When NiHf2Si3 (space group Fmmm, No. 69) is calculated with r2SCAN meta-GGA, the volume is 15.4 A^3/atom.

As measured, FeSc6Sb2 (P-62m) has a volume of 21.81 Å³/atom (diffraction). We ran r2SCAN meta-GGA on FeSc6Sb2 (space group P-62m, No. 189) and found that its volume is 22.2 A^3/atom.

When ReCrCa2O6 (space group P2_1/c, No. 14) is calculated with r2SCAN+U, the volume is 11.2 A^3/atom.

We ran r2SCAN meta-GGA on TiZr (space group Amm2, No. 38) and found that its volume is 20.4 A^3/atom.